DFT results

When YInN2 (space group I41/amd) is calculated with GGA-PBE, the E_form is -0.70 eV per atom.

We ran r²SCAN+D3(BJ) on tetragonal sodium thiophosphate (space group P-421c) (remark: doubtful: it includes the strain energy of another functional's geometry) and found that its E_form is -1.13 eV per atom.

We ran r²SCAN+D3(BJ) on a 2D slab of PdTaNbS6 (space group Cm) (1 monolayer) and found that its cleaving energy is 0.43 J/m².

When cobalt on the nickel site (next to 4 Fe, 4 Ni and 4 Pd) in MnFe2Pd4Ni5 (space group Pmm2) (Co doping level: 10%) is calculated with GGA-PBEsol, the unit cell dimension a is 3.627 Å, the b is 3.660 Å, the lattice parameter c is 11.09 Å, the average distance from the dopant site to its 12 nearest neighbors is 2.559 Å and the volume change per atom is -0.079 %.

We ran GGA-PBE on the (100) surface of TaNbN (space group P4/nmm) (film thickness 7.9 Å) and found that its average DOS within approximately ±0.2 eV of the Fermi level is 0.726 states/eV per atom.

We ran rVV10 on the (001) surface of α-tantalum metal (film thickness 11.5 Å) (remark: doubtful: it includes the strain energy of another functional's geometry) and found that its E_surf is 2.77 J/m². As measured, Ta (bcc, Im-3m) has a mean surface energy of 2.9 J/m² (best value, extrapolated to 0 K).

We ran GGA-PBEsol on the (100) surface of ε-Ti2N (space group P42/mnm) (12.3 Å film) and found that its E_surf is 3.10 J/m².

We ran r2SCAN meta-GGA on a 2D slab of In2AsBi (space group P4mm) (2L) and found that its average DOS within approximately ±0.2 eV of the Fermi level is 0.144 states/eV per atom.

When the (11-20) surface of anti-CdI2-type disilver fluoride (film thickness 7.6 Å) is calculated with MACE-MPA-0 (machine-learned potential), the E_surf is 0.64 J/m².

When a sheet of BiSbTe3 is calculated with GGA-PBE (remark: doubtful), the electron affinity is 4.20 eV.

We ran HSE06 hybrid DFT on a 2D slab of ScSbSe2Te (remark: doubtful) and found that its ionization energy is 4.96 eV.

When Sn3N4 (space group I41/amd) is calculated with GGA-PBEsol, the calculated widest band gap in the vicinity of the Fermi level is 0.470 eV and the calculated electronic gap between occupied and empty levels is 0.470 eV. As measured, Sn3N4 (γ, spinel, Fd-3m) has a band gap of 1.55 eV.

We ran DFT-LDA on TiSnSe4 (space group P2/m) and found that its average DOS within approximately ±0.2 eV of the Fermi level is 0.307 states/eV per atom.

When 1T-palladium ditelluride is calculated with GGA-PBE, the volume per atom is 25.3 Å³/atom. Measurements on it find a volume of 23.90 Å³/atom (113 K, diffraction).

We ran r2SCAN meta-GGA on hafnium on the yttrium site in YRu2Si2 (space group I4/mmm) (substituted fraction x = 1/5) and found that its ΔE_sub is 1.08 eV.

When ordered Mg0.25Zn0.75O (space group P3m1) is calculated with r2SCAN meta-GGA, the calculated widest band gap in the vicinity of the Fermi level is 1.726 eV and the calculated electronic gap between occupied and empty levels is 1.726 eV. In experiments on Mg0.25Zn0.75O (alloy, wurtzite, P63mc), the band gap is 3.8 eV (film, 300 K, optical absorption).

When BaPbTi2O6 (space group R3m) is calculated with GGA-PBE, the volume per atom is 13.2 Å³/atom.

We ran GGA-PBEsol on the (010) surface of orthorhombic silver sulphate (film thickness 5.7 Å) and found that its E_surf is 0.23 J/m².

We ran PBE+D3 on MgCdSe2O8 (space group C2/m) (remark: doubtful: it includes the strain energy of another functional's geometry) and found that its E_form is -1.20 eV per atom.

When phosphorus on the sulfur site (site 1 of 2) in Cd3SSe2 (space group Cm) (substituted fraction x = 1/6) is calculated with r2SCAN meta-GGA, the unit cell dimension a is 15.82 Å, the b is 4.284 Å, the lattice parameter c is 10.18 Å, the average distance from the dopant site to its 4 nearest neighbors is 2.512 Å and the volume change per atom is 0.021 %.

When the (001) surface of pyrite-type RuS2 (space group Pa-3) (8.4 Å film) is calculated with r2SCAN meta-GGA, the electron affinity is 4.05 eV.

When Mn substituting for Al (site 2 of 3) in GaAlN2 (space group P3m1) (1 in 12) is calculated with MACE-MPA-0 (machine-learned potential), the ΔE_sub is 3.22 eV.

When the (11-20) surface of ordered In0.5Ga0.5N (space group P3m1) (film thickness 5.0 Å) is calculated with HSE06@PBE, the calculated minimum direct energy gap is 1.626 eV. Measurements on In0.5Ga0.5N (alloy, wurtzite, P63mc) find a band gap of 1.75 eV (film, 295 K, optical absorption).

When boron on the silicon site in Mg2TiSiO6 (space group R3) (substituted fraction x = 1/4) is calculated with GGA-PBEsol, the calculated widest band gap in the vicinity of the Fermi level is 3.369 eV and the calculated electronic gap between occupied and empty levels is 0.000 eV.